C8H6O4 (P21/c): theory against experiment

### Volume
| source | value | notes |
|---|---|---|
| r2SCAN+rVV10 | 9.07 Å³/atom | calculated |
| measured | 9.52 Å³/atom | 173 K, diffraction |